{"formula": "LuTlSe2", "sg": "R-3m", "xc": "HSE06+D3", "volume per atom [Å3/atom]": 26.7}
{"formula": "BiAcRa2O6", "sg": "R-3", "xc": "GGA-PBEsol", "volume per atom [Å3/atom]": 17.9}
{"formula": "Li2Cr3RuO8", "sg": "R3m", "xc": "r2SCAN meta-GGA", "volume per atom [Å3/atom]": 9.9}
{"formula": "ZrMgS2", "sg": "P6_3/mmc", "case": "no spin", "xc": "r2SCAN meta-GGA", "volume per atom [Å3/atom]": 17.6}
{"formula": "PdSO4", "sg": "C2/c", "xc": "HSE06 hybrid DFT", "volume per atom [Å3/atom]": 14.8}
{"formula": "ReVO6", "sg": "Cm", "xc": "r²SCAN+rVV10", "volume per atom [Å3/atom]": 13.8}
{"formula": "N3S4Br", "sg": "P21/m", "xc": "r²SCAN+D4", "volume per atom [Å3/atom]": 23.0}
{"formula": "MoP4", "sg": "C2/c", "xc": "r²SCAN+rVV10", "volume per atom [Å3/atom]": 16.2}
{"formula": "CrRb2Cl4", "sg": "P2_1/c", "xc": "r²SCAN+U+rVV10", "volume per atom [Å3/atom]": 29.6, "observed": "CrRb2Cl4 (I4/mmm): volume = 29.78 Å³/atom (diffraction)"}
{"formula": "InCsTe2", "sg": "I4/mcm", "xc": "GGA-PBE", "volume per atom [Å3/atom]": 41.9, "observed": "InCsTe2 (C2/c): volume = 42.56 Å³/atom (293 K, diffraction)"}
{"formula": "Sn2Ir2Ti", "sg": "P-3m1", "xc": "r2SCAN meta-GGA", "volume per atom [Å3/atom]": 18.5}
{"formula": "Fe5Na2F12", "sg": "P-1", "xc": "r²SCAN+U", "volume per atom [Å3/atom]": 13.3}
{"formula": "Bi2MnTe4", "sg": "R-3m", "xc": "r²SCAN+rVV10", "volume per atom [Å3/atom]": 32.0, "observed": "volume = 31.69 Å³/atom (diffraction)"}
{"formula": "CrAsO4", "sg": "Imma", "xc": "r²SCAN+U", "volume per atom [Å3/atom]": 12.8}
{"formula": "BiAgCa", "sg": "P6_3mc", "xc": "GGA-PBE", "volume per atom [Å3/atom]": 27.2}
{"formula": "Ta2LiNaO6", "sg": "Immm", "xc": "r2SCAN meta-GGA", "volume per atom [Å3/atom]": 11.2}
{"formula": "FeKCl4", "sg": "I4_1/a", "xc": "r²SCAN+rVV10", "volume per atom [Å3/atom]": 27.7, "observed": "FeKCl4 (P21): volume = 29.37 Å³/atom (293 K, diffraction)"}
{"formula": "tavorite-type FeSO5H", "sg": "C2/c", "xc": "r2SCAN meta-GGA", "volume per atom [Å3/atom]": 10.9}
{"formula": "TaAuSr2O6", "sg": "I4/m", "xc": "r2SCAN meta-GGA", "volume per atom [Å3/atom]": 13.7}
{"formula": "LaAlB2O6", "sg": "R32", "xc": "HSE06 hybrid DFT", "volume per atom [Å3/atom]": 10.6}
{"formula": "C15 Be2Ta", "xc": "GGA-PBE", "volume per atom [Å3/atom]": 11.6}
{"formula": "ilmenite-type SnCaO3", "xc": "r2SCAN meta-GGA", "volume per atom [Å3/atom]": 13.4, "observed": "volume = 13.29 Å³/atom (diffraction)"}
{"formula": "CaBaO2", "sg": "P6_3/mmc", "xc": "GGA-PBE", "volume per atom [Å3/atom]": 17.3}
{"formula": "CrRbO2", "sg": "I-42d", "xc": "r²SCAN+U", "volume per atom [Å3/atom]": 16.4}
{"formula": "ULuBa2O6", "sg": "Fm-3m", "xc": "r²SCAN+U", "volume per atom [Å3/atom]": 16.3}
{"formula": "HgBr2", "sg": "Pnma", "xc": "r²SCAN+rVV10", "volume per atom [Å3/atom]": 31.7, "observed": "HgBr2 (Cmc21): volume = 32.73 Å³/atom (diffraction)"}
{"formula": "Mn2LuGe2", "sg": "I4/mmm", "xc": "GGA-PBE", "volume per atom [Å3/atom]": 16.4}
{"formula": "YMn8Fe4", "sg": "Cm", "xc": "r2SCAN meta-GGA", "volume per atom [Å3/atom]": 14.3}
{"formula": "TiK2F6", "sg": "Fm-3m", "xc": "PBE0", "volume per atom [Å3/atom]": 16.7, "observed": "TiK2F6 (P-3m1): volume = 14.63 Å³/atom (diffraction)"}
{"formula": "AgMnBr4", "sg": "P21/c", "xc": "r²SCAN+U+rVV10", "volume per atom [Å3/atom]": 26.8}
{"formula": "TiNa4O4", "sg": "P-1", "xc": "GGA-PBE", "volume per atom [Å3/atom]": 14.5}
{"formula": "AgTi2H2", "sg": "I4/mmm", "xc": "rev-vdW-DF2", "volume per atom [Å3/atom]": 11.0}